HfNbN2 (space group P-3m1); HISS; computed band-gap energy 0.00 eV
Hf1 Zr2 (space group P6/mmm); HSE03; volume per atom 22.7 Å^3/atom
O9 Sn1 Sr3 Ti2 (space group P-3m1); CAM-B3LYP; computed band-gap energy 7.34 eV
La2InCd (space group P4/mmm); DFT (r2SCAN); cell length a 3.912 Å; lattice constant c 8.053 Å; theoretical density 6.805 g cm⁻³; average nearest-neighbor distance 3.421 Å
chalcopyrite CuGaSe2 (space group I-42d); HSEsol; computed band-gap energy 1.41 eV [experiment: band gap = 1.7 eV (chalcopyrite)]
Al1 Pd3 (space group I4/mmm); PET-OMAD-S (machine-learned potential) (remark: without LO-TO splitting); ω_max(Γ) 236 1/cm
Pt3Cu (space group P4/mmm); MGGAC; computed band-gap energy 0.00 eV
Ca3Bi2 (space group P-3m1); DFT (PBEsol); lowest zone-centre optic mode frequency (negative when imaginary) 60.11 1/cm; mean κ_lat (T = 300 K) 1.873 W/(m K); κ_lat ⊥ c at room temperature 1.909 W/(m K); κ_L along the c axis at room temperature 1.800 W/(m K); direction-averaged lattice contribution to the thermal conductivity at room temperature with every element isotopically pure 1.881 W/(m K)
Ca1 La1 Lu1 Zn1 (space group I4/mmm); hybrid DFT (HSE06); computed band-gap energy 0.00 eV
Ni1 Si1 Sr1 (space group P4/nmm), ε_biax = +1% in the (001) plane, all other strains zero; CHGNet 0.3.0 (machine-learned potential) (remark: doubtful: it relaxed to a cell whose proportions differ from the given one's by over 8%; without LO-TO splitting); ω_max(Γ) 259 1/cm
VFe3 (space group Pm-3m), +1% uniaxial strain along [111]; DFT (PBEsol) (remark: doubtful); volume per atom 10.8 Å^3/atom
Ag1 Al2 Li1 S4 (space group I-4); PET-MAD-S 1.6 (machine-learned potential); formation enthalpy -1.22 eV atom⁻¹
Be2 Cd3 S1 Te4 (space group Imm2); DFT (r2SCAN); volume per atom 27.5 Å^3/atom
Al4 Mo1 Pt2 Rh1 (space group P4mm); SOGGA11; volume per atom 14.4 Å^3/atom
BiGaSb2S6 (space group R3m); M08-HX; computed band-gap energy 2.97 eV
BaNa2La (space group P4/mmm); MS1; mean density of states in a window of roughly ±0.2 eV centred on E_F 1.268 states/eV per atom
TaMo5 (space group P4/mmm); DFT (PBEsol); volume per atom 15.7 Å^3/atom
hexagonal Pd2Si; AM05; formation enthalpy -0.79 eV atom⁻¹ [experiment: formation enthalpy = -240.2 kJ/mol]
Ag1 Al3 Ni2 (space group P4/mmm); PBEsol+DMFT; largest persistent d-electron local moment in the paramagnet 0.021 Bohr magnetons; largest instantaneous d-shell moment m_inst 0.923 Bohr magnetons; quasiparticle mass renormalization 1.099
hexagonal Mn3Sn; DFT (PBEsol); total magnetic moment per atom 1.25 μ_B/atom
Au1 Pd1 S4 V2 (space group P-3m1); PET-MAD-S 1.6 (machine-learned potential); formation enthalpy -0.85 eV atom⁻¹
ordered Ga0.2Al0.8N (space group Immm), +3% strain applied along the [010] axis; DFT (PBEsol); strain energy E_s 6.885 meV atom⁻¹; σ_uniaxial (tensile > 0) 8.367 GPa
CuAu-ordered CuInS2 (space group P-4m2), under biaxial strain of +1% in the (100) plane; DFT (r2SCAN); volume per atom 21.5 Å^3/atom [experiment: unstrained CuInS2 (I-42d): volume = 21.20 Å³/atom (diffraction)]
Au1 Ba2 Co1 N1 (space group P4/mmm); DFT (r2SCAN); mean density of states in a window of roughly ±0.2 eV centred on E_F 0.446 states/eV per atom